Computed values

| crystal | symmetry | theory | V/N [Å³ per atom] | measured |
|---|---|---|---|---|
| Y2Ag2S2TeSe | P1 | MS0 | 24.5 | - |
| HfIrCuAl | F-43m | r2SCAN+SOC | 15.3 | - |
| FeBi2F8 | C2/m | SevenNet-l3i5 (machine-learned potential) | 15.1 | - |
| FePtCu2 | I-4m2 | SevenNet-0 (machine-learned potential) | 12.9 | - |
| Ta2TiNb12 | I4/m | SevenNet-0 (machine-learned potential) | 18.2 | - |
| ZnIn2S4 | Cm | rev-vdW-DF2 | 23.1 | ZnIn2S4 (R3m): volume 22.65 Å³/atom (diffraction) |
| ScIrGa | P-62m | PET-OMat-S (machine-learned potential) | 17.3 | - |
| AgIn4 | I4/m | PET-OMAD-S (machine-learned potential) | 23.3 | - |